α-calcium by DFT (LDA) => mean atomic volume 38.2 Å3/atom [measured: volume = 43.34 Å³/atom (diffraction)]
CdHgSe2 [P-4m2] by Stillinger-Weber (force field) => mean atomic volume 27.9 Å3/atom
zinc oxide, -1% uniaxial deformation along [0001] by PBEsol+D3 => mean atomic volume 11.6 Å3/atom [measured: unstrained ZnO (P63mc): volume = 11.90 Å³/atom (293 K, diffraction)]
α-germanium telluride, (0001) biaxial strain, ε = +1% by DFT-PBE => mean atomic volume 28.7 Å3/atom [measured: unstrained GeTe (Fm-3m): volume = 27.16 Å³/atom (diffraction)]
InAlN2 [P3m1] by DFT-PBEsol => mean atomic volume 12.9 Å3/atom
rock-salt zirconium carbide [Fm-3m] by DFT-r2SCAN => mean atomic volume 13.0 Å3/atom [measured: volume = 12.98 Å³/atom (298 K, diffraction)]
AgAu [P3m1] by DFT-PBEsol => mean atomic volume 16.8 Å3/atom
YInN2 [P3m1] by DFT (LDA) => mean atomic volume 16.1 Å3/atom
aluminum antimonide by DFT-PBE => mean atomic volume 30.4 Å3/atom [measured: volume = 28.86 Å³/atom (diffraction)]
alpha-Zr [P63/mmc], +1.2% uniaxial strain along [11-20] by DFT-PBEsol => mean atomic volume 22.5 Å3/atom [measured: unstrained Zr (P63/mmc): volume = 23.28 Å³/atom (diffraction)]
ZnInAlO4 [R3m] by PBE+D4+U => mean atomic volume 11.2 Å3/atom
titanium diselenide [Pbcn] by DFT-PBEsol => mean atomic volume 20.9 Å3/atom [measured: TiSe2 (P-3m1): volume = 21.60 Å³/atom (diffraction)]
wurtzite ZnSe [P63mc] by Stillinger-Weber (force field) => mean atomic volume 22.8 Å3/atom [measured: volume = 22.39 Å³/atom (diffraction)]
rock-salt NaBr [Fm-3m], at 6 GPa by PBE+D4 => mean atomic volume 22.0 Å3/atom [measured: NaBr (Fm-3m) at ambient pressure: volume = 26.64 Å³/atom (diffraction)]
cubic lithium antimonide, P = 3 GPa by DFT-PBE => mean atomic volume 16.3 Å3/atom [measured: Li3Sb (Fm-3m) at ambient pressure: volume = 17.75 Å³/atom (diffraction)]
rock-salt calcium sulfide, (111) biaxial strain, ε = +0.8% by PBE+D3 => mean atomic volume 23.0 Å3/atom [measured: unstrained CaS (Fm-3m): volume = 23.03 Å³/atom (diffraction)]
CdHg3S4 [P-43m] by DFT (LDA) => mean atomic volume 24.5 Å3/atom
Ti3NbH8 [Pm-3m] by PET-OMAD-S (machine-learned potential) => mean atomic volume 7.2 Å3/atom
iridium oxide [P42/mnm], P = 3 GPa by DFT (LDA) => mean atomic volume 10.1 Å3/atom [measured: IrO2 (P42/mnm) at ambient pressure: volume = 10.68 Å³/atom (diffraction)]
Li2PdGa [F-43m] by optB88-vdW => mean atomic volume 14.3 Å3/atom
beta-mercury sulfide by DFT-PBE => mean atomic volume 27.0 Å3/atom [measured: volume = 25.05 Å³/atom (diffraction)]
fluorite CdF2 [Fm-3m], +1.5% biaxial strain in the (001) plane by DFT-PBE => mean atomic volume 14.1 Å3/atom [measured: unstrained CdF2 (Fm-3m): volume = 13.03 Å³/atom (diffraction)]
BePd2 [I4/mmm] by DFT-PBEsol => mean atomic volume 12.1 Å3/atom
bcc potassium by DFT-r2SCAN => mean atomic volume 76.6 Å3/atom [measured: volume = 71.77 Å³/atom (66 K, diffraction)]
TiMo [Cmmm] by EAM (force field) (remark: doubtful: it relaxed to a cell whose proportions differ from the given one's by over 8%) => mean atomic volume 16.5 Å3/atom
TaMo [P4/mmm], 3/3 SL by MACE-MPA-0 (machine-learned potential) => mean atomic volume 17.0 Å3/atom
B3N2As [I-4m2] by PET-OMAD-S (machine-learned potential) => mean atomic volume 8.1 Å3/atom
Ga2AlP2N [Cm] by PET-OMat-S+D3(BJ) (machine-learned potential) => mean atomic volume 16.8 Å3/atom
Li2CAs2 [I4/mmm] by WC => mean atomic volume 26.8 Å3/atom
cubic Laves phase lanthanum dialuminide by DFT-r2SCAN => mean atomic volume 22.4 Å3/atom
HfTi3N4 [P-6m2] by DFT-PBEsol => mean atomic volume 9.8 Å3/atom
wurtzite zinc sulfide [P63mc], -0.5% uniaxial deformation along [0001] by Stillinger-Weber (force field) => mean atomic volume 19.7 Å3/atom [measured: unstrained ZnS (P63mc): volume = 19.81 Å³/atom (diffraction)]